DFT results

Within MACE-MPA-0 (machine-learned potential), HfTiAsP [P-6m2] (remark: without LO-TO splitting) is found to have a maximum zone-center phonon frequency (no LO-TO splitting) of 324 1/cm.
Li2BaTe2 [P-3m1] was studied in PET-OMat-S+D3(BJ) (machine-learned potential) (remark: without LO-TO splitting), where its maximum zone-center phonon frequency (no LO-TO splitting) equals 329 1/cm.
PdB2O4 [C2/c] was studied in DFT-PBEsol, where its cell volume per atom equals 8.7 A^3/atom. In the lab, PdB2O4 (I-42d) shows a volume of 9.24 Å³/atom (diffraction).
Ca2Cu4SeS3 [Cm] was studied in DFT-PBEsol, where its ΔHf equals -0.95 eV/atom.
Within DFT-r2SCAN, Sr4HfPbO8 [P2/m] is found to have an average electron effective mass of 0.56 mₑ.
Nb6IrPt [Pm-3] was studied in DFT-r2SCAN, where its polycrystalline longitudinal elastic wave velocity vl equals 5.607 km/s, its transverse acoustic velocity vT in polycrystalline form equals 2.947 km/s and its Debye temperature from elastic constants equals 380.6 K.
Within SevenNet-0 (machine-learned potential), YInF6 [Fm-3m] is found to have a ΔHf of -3.28 eV/atom.
Within DFT-HSE06, In2Al3AsP4 [R3m] is found to have a frequency of the lowest Γ-point optical mode (negative values denote imaginary frequencies) of 45.39 1/cm.
MgCd2ZnO4 [Pm] was studied in PBE0-1/3, where its G_Hill equals 33.60 GPa, its E_VRH equals 92.42 GPa, its ν (Hill average) equals 0.375, its polycrystalline longitudinal elastic wave velocity vl equals 5.435 km/s, its transverse acoustic velocity vT in polycrystalline form equals 2.427 km/s and its Debye temperature from elastic constants equals 340.1 K.
diyttrium carbide (Y2C) [Cmcm] was studied in DFT-r2SCAN, where its density of states N(E) averaged over approximately EF ± 0.2 eV equals 0.719 states/eV per atom and its energy difference ΔE with respect to the R-3m phase equals 86.96 meV/atom.
Within N12, RhIn2 [I4/mcm] (remark: doubtful) is found to have a density of states N(E) averaged over approximately EF ± 0.2 eV of 0.520 states/eV per atom.
YInS2 [R-3m] (same cell size and shape as YInSe2) was studied in DFT-r2SCAN, where its average nearest-neighbor distance equals 2.950 angstrom and its average distance from the S site to its 6 nearest neighbors equals 3.091 angstrom.
GeSi5C6 [Pmm2] was studied in r2SCAN+rVV10 (remark: doubtful: it includes the strain energy of another functional's geometry), where its ΔHf equals -0.25 eV/atom.
Within PET-OMat-S (machine-learned potential), Hf2TiFe6Sn3 [Immm] is found to have a bulk elastic modulus of 177 GPa.
CaNi2Si [Pmmn] (on the lattice of BaNi2Si) was studied in DFT-HSE06, where its calculated band-gap energy equals 0.00 eV.
Within EV93, NaSrAlH6 [F-43m] is found to have a direction-averaged optical dielectric constant of 3.442, a mean long-wavelength refractive index of 1.855 and a refractive index difference ne − no of 0.000.
zinc silicon nitride (ZnSiN2) [R3m] was studied in PET-OMat-S+D3(BJ) (machine-learned potential), where its bulk elastic modulus equals 174 GPa.
Ga2SiGeTe2 [Cm] was studied in PET-OMAD-S (machine-learned potential) (remark: doubtful: it includes the strain energy of another functional's geometry), where its E_mix (ref. GaGeTe and GaSiTe, both R-3m) equals 0.697 meV/atom.
LaNiSb [F-43m] was studied in PET-OMAD-S (machine-learned potential), where its G_Hill equals 35.23 GPa, its E_VRH equals 92.58 GPa, its C11 equals 180.5 GPa, its C12 equals 34.23 GPa, its C44 equals 20.56 GPa and its ν (Hill average) equals 0.314.
RuZn2Ga [P63/mmc] was studied in r2SCAN+SOC, where its density of states N(E) averaged over approximately EF ± 0.2 eV equals 0.425 states/eV per atom.
Within B3LYP, ScKSe2 [R3m] is found to have a calculated lowest direct bandgap of 2.976 eV.
Ga3AlNSb3 [Pmm2] was studied in DFT-HSE06 (remark: without LO-TO splitting), where its maximum zone-center phonon frequency (no LO-TO splitting) equals 377 1/cm.
Within DFT-HSE06, zincblende Sn0.5Ge0.5 is found to have a cell volume per atom of 28.8 A^3/atom.
MgAl2Se4 [I-42m] (+3% biaxial strain in the (001) plane, other dimensions held) was studied in r2SCAN+D3(BJ) (remark: without LO-TO splitting), where its maximum zone-center phonon frequency (no LO-TO splitting) equals 399 1/cm.
La2PdZn2 [C2/m] was studied in DFT-r2SCAN, where its cell volume per atom equals 22.8 A^3/atom.
Within DFT-HSE06, lanthanum niobate (LaNbO4) [Cmc21] is found to have a ΔHf of -3.24 eV/atom.
Hf4Nb4ZnIn [Cmmm] was studied in MACE-MPA-0 (machine-learned potential), where its cell volume per atom equals 19.8 A^3/atom.
TlKF2 [R-3m] was studied in PBEsol+D3(BJ), where its frequency of the lowest Γ-point optical mode (negative values denote imaginary frequencies) equals 60.13 1/cm.
LaGe5 [Immm] was studied in PET-OMat-S (machine-learned potential), where its frequency of the lowest Γ-point optical mode (negative values denote imaginary frequencies) equals 58.83 1/cm.
Co2Zn2Ge [P-3m1] ([11-20] axis strained uniaxially by -2.4%) was studied in DFT-r2SCAN, where its density of states N(E) averaged over approximately EF ± 0.2 eV equals 0.578 states/eV per atom, its strain-induced change in total energy equals 4.082 meV/atom and its uniaxial stress (tension positive) equals -3.954 GPa.
Hf2GeN4 [I-42d] (+2.4% uniaxial strain along [001]) was studied in DFT-r2SCAN (remark: without LO-TO splitting), where its maximum zone-center phonon frequency (no LO-TO splitting) equals 788 1/cm.
Within DFT-PBEsol, Pt3Cd [R-3m] is found to have a density of states N(E) averaged over approximately EF ± 0.4 eV of 0.819 states/eV per atom and a largest normal-mode wavenumber at the simulation cell's Brillouin-zone center of 194.1 1/cm.